Calculated properties

According to hybrid DFT (HSE06), Rb3BiBr6 (space group P42/m) has a calculated least direct gap of 4.32 eV.

According to DFT (r2SCAN), SrB2O3F2 (space group P321) has a calculated least direct gap of 8.39 eV.

At the hybrid DFT (HSE06) level, TiNb2ON4 (space group Cmcm) shows a calculated least direct gap of 2.42 eV.

According to HSE06+D3, Ca2MgTe2I2 (space group R-3m) has a calculated least direct gap of 3.71 eV, a density of 4.60 g/cm³ and an energy above competing phases of 20 meV/atom.

At the hybrid DFT (HSE06) level, stibioclaudetite (SbAsO3) shows a calculated least direct gap of 4.65 eV and a calculated band gap with spin-orbit coupling of 4.51 eV.

According to hybrid DFT (HSE06), KCa(CO3)F (space group P-6m2) has a calculated least direct gap of 6.17 eV.

According to HSE06+D3, ScCl3 (space group P63/mmc) has a calculated least direct gap of 4.03 eV, a density of 2.21 g/cm³ and an energy above competing phases of 123 meV/atom. In the lab, ScCl3 (rhombohedral, R-3) shows a density of 2.39 g/cm³ (298 K, X-ray density).

At the hybrid DFT (HSE06) level, SrMg2As2 (space group I4/mmm) shows a calculated least direct gap of 1.74 eV.

At the r²SCAN+rVV10 level, BaAlGeH (space group P-3m1) shows a calculated least direct gap of 0.18 eV.

According to hybrid DFT (HSE06), Zn2ScSbO6 (space group R3) has a calculated least direct gap of 4.58 eV and a density of 5.90 g/cm³.

According to hybrid DFT (HSE06), CdSnO3 (space group R3c) has a calculated least direct gap of 2.47 eV. Experimentally, CdSnO3 (Pnma) has a band gap of 3.0 eV (powder).

According to hybrid DFT (HSE06), Bi2InO4Br (space group P4/mmm) has a calculated least direct gap of 3.08 eV.

At the hybrid DFT (HSE06) level, Ba3GeN3H (space group P-6m2) shows a calculated least direct gap of 1.37 eV, a density of 5.71 g/cm³ and an energy above competing phases of 295 meV/atom.

According to hybrid DFT (HSE06), CsSnIBr2 (space group P4/mbm) has a calculated least direct gap of 0.94 eV. Measurements on CsSnIBr2 (alloy, Pm-3m) find a band gap of 1.65 eV (optical absorption onset).

At the DFT (r2SCAN) level, RbLuSn2O6 (space group C2/m) shows a calculated least direct gap of 2.94 eV.

According to DFT (r2SCAN), Na3ScF6 (space group P21/c) has a calculated least direct gap of 7.96 eV.

At the hybrid DFT (HSE06) level, SrCd2SbAs (space group P21/m) shows a calculated least direct gap of 0.70 eV.

According to hybrid DFT (HSE06), GeSF2 (space group Cmc21) has a calculated least direct gap of 4.82 eV.

According to HSE06+D3, GaSeI (space group Pmn21) has a calculated least direct gap of 2.08 eV, a density of 5.18 g/cm³ and an energy above competing phases of -17 meV/atom. Experiment gives GaSeI (phase not stated) a density of 4.23 g/cm³.

According to hybrid DFT (HSE06), Ruddlesden-Popper Ba2PbO4 has a calculated least direct gap of 3.15 eV.

According to hybrid DFT (HSE06), BiGeNbO6 (space group P312) has a calculated least direct gap of 3.09 eV.

According to hybrid DFT (HSE06), TiGe2O6 (space group R3) has a calculated least direct gap of 4.52 eV.

According to hybrid DFT (HSE06), SnP2S6 (space group R3) has a calculated least direct gap of 2.52 eV, a density of 2.65 g/cm³ and an energy above competing phases of -27 meV/atom.

According to hybrid DFT (HSE06), AsSeI (space group P21/c) has a calculated least direct gap of 2.21 eV.

At the hybrid DFT (HSE06) level, Lu2AgCuTe4 (space group P3m1) shows a calculated least direct gap of 2.17 eV.

According to hybrid DFT (HSE06), RbZnP (space group P63/mmc) has a calculated least direct gap of 1.50 eV.

At the hybrid DFT (HSE06) level, Sr3WN4 (space group P-421c) shows a calculated least direct gap of 3.35 eV.

At the HSE06+D3 level, La3GeI5 (space group P21/m) shows a calculated least direct gap of 0.54 eV, a calculated band gap with spin-orbit coupling of 0.50 eV, a density of 5.46 g/cm³ and an energy above competing phases of 82 meV/atom.

At the hybrid DFT (HSE06) level, WSeBr4 (space group Cc) shows a calculated least direct gap of 1.87 eV.

According to hybrid DFT (HSE06), Ca4F7 (space group Immm) has a calculated least direct gap of 1.62 eV.

According to hybrid DFT (HSE06), Tm2O2Se (space group P-3m1) (remark: 4f levels left out) has a calculated least direct gap of 3.18 eV.

At the hybrid DFT (HSE06) level, Ge4Ir6As4S9 (space group Cmc21) shows a calculated least direct gap of 2.20 eV.